Benchmark for Ba2Y3Si2O8F5 (Pba2)

Volume. Calculations give 14.3 Å³/atom with DFT-r2SCAN. Measurements give 14.42 Å³/atom (293 K, diffraction).